Benchmark for Rb2Mo9S11 (R-3c)

Volume. Calculations give 21.04 Å³/atom with r2SCAN meta-GGA. Experiment gives 20.64 Å³/atom (293 K, diffraction).